First-principles data

Ca$_{2}$PbTiO$_{6}$ (I4/m, no. 87)
functional: DFT-PBEsol
V/N: 12.5 Å3/atom

SnO, two-dimensional crystal, uniaxially strained by +1.5% along a shortest lattice vector
functional: DFT (LDA)
ionization energy: 5.68 eV

Cs2AgTaS4 (Fddd), +3% uniaxial strain along [100], other dimensions held
functional: AM05
theoretical band-gap energy: 2.63 eV

Te$_{8}$S (C2, no. 5)
functional: DFT-PBEsol
V/N: 30.7 Å3/atom

Si$_{2}$GeO$_{6}$ (C2, no. 5), biaxial ε$_{∥}$ = -1.6%, (010) plane
functional: HSE06@PBE
theoretical smallest direct gap: 6.749 eV

MgCu$_{2}$ZnO$_{4}$ (Pmmm, no. 47)
functional: DFT-PBE
V/N: 9.7 Å3/atom

PdCo2IrGe2 (P-6m2)
functional: DFT-PBE
V/N: 13.7 Å3/atom

Bh CoPt (P-6m2), at 8 GPa
functional: LAK
electronic density of states near the Fermi level (within about 0.2 eV): 0.761 states/eV per atom
average v$_{F}$: 4.614 10⁵ m/s
near-E$_{F}$ spin polarization: -65.70 %
maximum spin magnetic moment on a single atom: 2.123 Bohr magnetons
experiment: CoPt (CuAuI type, P4/mmm) at ambient pressure: ordered moment = 1.6 μB (for Co, atomically ordered)

InGa2AlSe6 (R3), -3% uniaxial strain along [0001]
functional: optB88-vdW
remark: doubtful: the k-mesh, or the interpolation on it, may be too coarse
electronic density of states near the Fermi level (within about 0.2 eV): 0.023 states/eV per atom

InAgSn$_{2}$O$_{6}$ (I$\bar{4}$2m, no. 121)
functional: DFT (r2SCAN)
D$_{calc}$: 7.470 g/cm3
mean NN distance: 2.115 Å
unit-cell parameter a: 5.557 Å
lattice parameter c: 8.007 Å
mean bond length between the Sn site and its 6 nearest neighbours: 2.055 Å

MgZn$_{3}$S$_{3}$Se (R3m, no. 160), +1% uniaxial strain parallel to [1$\bar{1}$00]
functional: DFT-PBEsol
V/N: 20.9 Å3/atom

Zn$_{6}$S$_{4}$SeTe (P3m1, no. 156)
functional: PET-MAD-S 1.6 (machine-learned potential)
V/N: 21.5 Å3/atom

CdGeP2 (R3m), at 12 GPa
functional: DFT (LDA)
electronic density of states near the Fermi level (within about 0.2 eV): 0.260 states/eV per atom
average v$_{F}$: 4.260 10⁵ m/s

Ga$_{5}$AlP$_{5}$As (Cm, no. 8)
functional: r2SCAN+rVV10
theoretical smallest direct gap: 1.216 eV

Th$_{2}$Sn (I4/mcm, no. 140)
functional: PET-MAD-S 1.6 (machine-learned potential)
bulk elastic modulus: 64 GPa

PdCoNi$_{6}$ (R$\bar{3}$m, no. 166), pressure: 5 GPa
functional: EAM (force field)
V/N: 11.3 Å3/atom

TiSn3S8, sheet, on the lattice of ZrSn3S8
functional: DFT (r2SCAN)
mean NN distance: 2.534 Å
out-of-plane distance between the outermost atoms: 2.909 Å
mean bond length between the Ti site and its 6 nearest neighbours: 2.483 Å

Zr$_{6}$Al$_{2}$CO (C2/m, no. 12)
functional: SevenNet-0 (machine-learned potential)
minimum optical phonon frequency ω$_{min}$ at the Γ point (imaginary modes negative): 80.82 cm⁻¹

Ta2MoCo9 (R3m), +1.6% biaxial strain in the (0001) plane, other dimensions held
functional: DFT-PBEsol
remark: doubtful
E(ε) − E(0): 11.43 meV atom⁻¹

SnMgO$_{2}$, two-dimensional crystal, biaxially strained in plane by -1%
functional: DFT-PBEsol
theoretical band-gap energy: 2.17 eV

Mo2SSe3, sheet
functional: DFT-PBE
orientationally averaged effective hole mass (harmonic average): 0.651 m0

AlB2-type VB$_{2}$ (P6/mmm, no. 191)
functional: SevenNet-l3i5 (machine-learned potential)
V/N: 7.9 Å3/atom
experiment: volume = 7.93 Å³/atom (295 K, diffraction)

GdRuAl$_{3}$ (Pm$\bar{3}$m, no. 221)
functional: PBE+U
theoretical lowest unoccupied minus highest occupied band energy on the Brillouin-zone sampling grid (can exceed the band gap, 0 if smaller than 0.1 eV): 0.00 eV

α-Si3N4 (P31c), -2% biaxial strain in the (0001) plane
functional: DFT-PBE
unit-cell parameter a: 7.657 Å
lattice parameter c: 5.725 Å
D$_{calc}$: 3.206 g/cm3
mean NN distance: 1.725 Å
shortest N nearest-neighbour distance: 1.718 Å
first-shell N bond distance (max.): 1.752 Å
experiment: unstrained Si3N4 (α hexagonal, P31c): density = 3.18 g/cm³ (theoretical density); unstrained Si3N4 (α, P31c): a = 7.752 Å (X-ray diffraction)